1. GaAgCaSb$_2$ (P3m1, No. 156): PW91 calculated band gap E$_g$ 0.00 eV
2. BiSbTe$_3$, atomically thin sheet, both in-plane lattice constants changed by +6%: HSE06@PBE calculated band gap E$_g$ 0.66 eV
3. W$_3$MoS$_2$Se$_6$, atomically thin sheet, both in-plane lattice constants changed by +3%: HSE06@PBE calculated band gap E$_g$ 1.62 eV
4. Ti$_2$ZrHfSi$_4$ (Pmmm, No. 47), at 6 gigapascals: vdW-DF-C09 calculated band gap E$_g$ 0.00 eV
5. stannous bromide (Pnma, No. 62): LDA calculated band gap E$_g$ 2.50 eV; vs experimental value: band gap 3.4 eV
6. Sn4AsF4Cl (Cm), +3% biaxial strain in the (010) plane, other dimensions held: LDA calculated band gap E$_g$ 0.54 eV
7. Mn$_2$Ti (P6$_3$/mmc, No. 194), biaxially strained by -1% in the (0001) plane: PBEsol calculated band gap E$_g$ 0.00 eV
8. SrBaZr2O6 (Fm-3m): PBE0 calculated band gap E$_g$ 5.51 eV
9. Al3As2Sb (Cm), +3% biaxial strain in the (001) plane, other dimensions held: HSE06@PBE calculated band gap E$_g$ 1.75 eV
10. niobium dioxide (I4$_1$/amd, No. 141), at 9 gigapascals: optB88-vdW calculated band gap E$_g$ 0.00 eV; vs experimental value: NbO2 (I41/a) at ambient pressure: band gap 0.88 eV
11. ordered Sc$_{0.8}$Al$_{0.2}$N (C2/m, No. 12), biaxially strained by +1.5% in the (010) plane: LDA calculated band gap E$_g$ 0.16 eV
12. Sn$_3$SrBa$_2$O$_9$ (P2/m, No. 10), constrained to the Ba$_2$SrTi$_3$O$_9$ lattice: HSEsol calculated band gap E$_g$ 4.23 eV
13. SiO2 (C2/c), -4.5% uniaxial strain along [010]: HSE06 calculated band gap E$_g$ 7.62 eV; vs experimental value: unstrained SiO2 (amorphous, fused silica): band gap 9.0 eV (298 K)
14. tetragonal strontium magnesium tungstate, +2% (001) biaxial strain, out-of-plane dimension fixed: HSE06@PBE calculated band gap E$_g$ 4.75 eV; vs experimental value: unstrained Sr2MgWO6 (I4/m): band gap 3.6 eV (powder, diffuse reflectance)
15. Hg$_4$Ni (Im$\bar{3}$m, No. 229), at 6 gigapascals: r2SCAN calculated band gap E$_g$ 0.00 eV
16. W2Fe4ZnSn (R-3m), spins alternating (10-10) planes: vdW-DF2 calculated band gap E$_g$ 0.00 eV
17. AlIn$_3$SbAs$_3$ (P3m1, No. 156): HSE03 calculated band gap E$_g$ 0.00 eV
18. VTaCdO$_6$ (P$\bar{1}$, No. 2): PBEsol0 calculated band gap E$_g$ 4.44 eV
19. Si5GeN8 (Cc), -2.4% uniaxial strain along [100]: HSE06@PBE calculated band gap E$_g$ 5.87 eV
20. IrTaO$_4$ (P2$_1$/c, No. 14): PBE calculated band gap E$_g$ 0.29 eV
21. HfSrSb$_2$Te$_2$ (P4mm, No. 99), biaxially strained by -0.75% in the (100) plane: r2SCAN0 calculated band gap E$_g$ 0.00 eV
22. WMoN2 (P-3m1), +2% biaxial strain in the (0001) plane: r2SCAN calculated band gap E$_g$ 0.00 eV
23. Al$_2$Mo (I4$_1$/amd, No. 141), at 4 gigapascals: RPBE calculated band gap E$_g$ 0.00 eV; vs experimental value: Al2Mo (phase not stated) at ambient pressure: band gap 0 eV (metallic, no gap)
24. ordered TiGa$_{0.5}$Al$_{0.5}$ (Cmmm, No. 65), biaxially strained by +0.75% in the (100) plane: PBEsol calculated band gap E$_g$ 0.00 eV